DFT-PBEsol gives cubic Cd1 F6 Li1 Rb2 (Fm-3m) a formation energy per atom of -2.36 eV per atom.
MS-B86bl gives trigonal Be3 Hg3 Se1 Te5 (P3m1) a formation energy per atom of -0.25 eV per atom.
r2SCAN-L gives orthorhombic Sb1 Sc4 Te3 (Pmm2) (remark: doubtful: it includes the strain energy of another functional's geometry) a formation energy per atom of -1.24 eV per atom.
r2SCAN+D4 gives hexagonal Be1 P1 Rb1 (P63/mmc) a formation energy per atom of -0.49 eV per atom.
DFT-r2SCAN gives monoclinic Cu1 O7 P2 Zn1 (C2/c) a formation energy per atom of -2.04 eV per atom.
SevenNet-0 (machine-learned potential) predicts that tetragonal Al5 Co1 Pt4 (P4/mmm) has a formation energy per atom of -0.90 eV per atom.
DFT-HSE06 gives monoclinic Li5 O5 P1 (C2/m) a formation energy per atom of -2.10 eV per atom.
RPA@r2SCAN gives tetragonal Ag1 Nb1 (P4/nmm) a formation energy per atom of 0.24 eV per atom.
Measurements on Cu2 S4 Sn1 Zn1 (I-4) find a formation enthalpy of -468 kJ/mol, or -0.606 eV per atom (at 298 K, by reaction calorimetry from simple sulphides). TPSS predicts that orthorhombic Cu2 S4 Sn1 Zn1 (Ama2) (remark: doubtful: it includes the strain energy of another functional's geometry) has a formation energy per atom of -0.33 eV per atom.
DFT-PBEsol gives monoclinic Ir5 Ta1 (C2/m) a formation energy per atom of -0.35 eV per atom.
rMS-RPBEl gives Ir2RhSe8 (P-1) (remark: doubtful: it includes the strain energy of another functional's geometry) a formation energy per atom of -0.21 eV per atom.
DFT (LDA) predicts that cubic Co1 Fe1 Ge1 Re1 (F-43m) has a formation energy per atom of 0.16 eV per atom.
DFT (LDA) gives rhombohedral La1 Lu1 P2 (R-3m) (remark: doubtful: it includes the strain energy of another functional's geometry) a formation energy per atom of -1.54 eV per atom.
DFT-HSE06 gives monoclinic Pt4 S1 Te9 Zr1 (Cm) (remark: doubtful: it includes the strain energy of another functional's geometry) a formation energy per atom of -0.60 eV per atom.
DFT-r2SCAN gives Ba3ZnAs2O (P4/mmm) a formation energy per atom of -1.44 eV per atom.
mBEEF gives orthorhombic Ga1 O4 Sb1 (Pnc2) a formation energy per atom of -1.80 eV per atom.